MS2 gives La4Cu6MnS10 (space group P-1) an a-axis lattice constant of 6.544 angstrom, a b of 7.270 angstrom, a c lattice constant of 8.808 angstrom, a unit cell angle ∠(b, c) of 83.41 deg, a ∠(a, c) of 74.28 deg and an interaxial angle gamma of 89.75 deg. When Ca4Al6WO16 (I-43m) is measured, the volume is 14.85 Å³/atom (diffraction). BEEF-vdW predicts that aluminate sodalite Ca4Al6WO16 (space group I-43m) has a volume per atom of 15.7 Å3/atom. r²SCAN+U, at 300 K with vibrations gives inverse spinel NiFe2O4 (space group Imma) a volume per atom of 10.5 Å3/atom. In experiments on NiAl (Pm-3m), the formation enthalpy is -28.3 kcal/mol (CsCl type, 298 K). DFT (r2SCAN) gives B2 NiAl (space group Pm-3m) a formation energy of -0.68 eV/atom. Measurements on Cs2AgVS4 (Fddd) find a volume of 30.87 Å³/atom (diffraction). RPBE predicts that Cs2AgVS4 (space group Fddd) has a volume per atom of 36.1 Å3/atom. r²SCAN0 gives MnSiO3 clinopyroxene a C33 of 125 GPa, a C44 of 61.0 GPa and a C66 of 59.9 GPa. Experimentally, AgNbO3 (Pbcm) has a band gap of 2.8 eV (polycrystal, UV-vis absorption). HSEsol predicts that AgNbO3 (space group Pbcm) has a theoretical Eg of 3.08 eV. vdW-DF-cx predicts that tephroite (Mn2SiO4) (remark: in its own antiferromagnetic order) has a magnetization M of 0.00 Bohr magnetons per atom. LAK gives face-centered cubic Sr a magnetization M of 0.00 Bohr magnetons per atom. rVV10 gives MnGa4 (space group Im-3m) (remark: in its own antiferromagnetic order) a magnetization M of 0.00 Bohr magnetons per atom. In experiments on CaGeO3 (Pnma), the volume is 10.32 Å³/atom (diffraction). revTPSS predicts that CaGeO3 perovskite (space group Pnma) has a volume per atom of 10.5 Å3/atom. optB86b-vdW gives CuCd(SeO3)2 (space group P21/c) a theoretical Eg of 0.87 eV. In the lab, TlInSe2 (I4/mcm) shows a = 8.084, c = 6.844 Å (TlSe type, 298 K, X-ray powder diffraction). PBE0 gives TlSe-type TlInSe2 an a-axis lattice constant of 8.198 angstrom and a c lattice constant of 6.909 angstrom. When GaP (F-43m) is measured, the volume is 20.24 Å³/atom (diffraction). r²SCAN+rVV10 predicts that GaP has a volume per atom of 20.1 Å3/atom. HSE06+D3 gives columbite-type NiNb2O6 (remark: D3 may have made this false) a formation energy of -2.47 eV/atom. In the lab, LuN (Fm-3m) shows a formation enthalpy of -72.2 kcal/mol (NaCl type). revPBE+D3 predicts that rock-salt LuN has a formation energy of -1.90 eV/atom. Measurements on Ag3PO4 (P-43n) find a formation enthalpy of -990 kJ/mol (cubic, 298 K). PBE+D3 gives body-centered cubic Ag3PO4 a formation energy of -1.04 eV/atom. Experimentally, LiI (Fm-3m) has a bulk modulus of 17.2 GPa (rocksalt, 298 K, isothermal, from compiled compressibilities). RPBE gives rock-salt LiI a B0 of 17 GPa. SCAN predicts that β-UO3 (space group P21) (remark: it relaxed far from the starting structure) has an a-axis lattice constant of 4.058 angstrom, a b of 14.138 angstrom, a c lattice constant of 10.550 angstrom and a ∠(a, c) of 93.87 deg. In the lab, Pb (Fm-3m) shows a Debye temperature of 105 K (compiled low-temperature limit). HSEsol predicts that Pb (space group Fm-3m) has a Debye temp. of 120 K. Measurements on SiI4 (Pa-3) find a = 11.99 Å (cubic, X-ray diffraction). HSE06+D3 predicts that SiI4 (space group Pa-3) has an a-axis lattice constant of 11.635 angstrom. optB88-vdW predicts that Ni2ZrAl (space group Fm-3m) has a formation energy of -0.63 eV/atom. DFT (r2SCAN) predicts that demicheleite-(Cl) (BiSCl) has an E_coh of 2.96 eV/atom. revTPSS gives Sc3CrO6 (space group R-3) a magnetization M of 0.30 Bohr magnetons per atom.